Simulation summary

- gamma-PbCsI3 (Pnma, orthorhombic), +1.5% equibiaxial strain in (001): GGA-PBEsol volume 44 Å³ per atom [expt.: unstrained PbCsI3 (Pnma): volume = 44.51 Å³/atom (295 K, diffraction)]
- CdCu4S5 (I-4): BEEF-vdW volume 20 Å³ per atom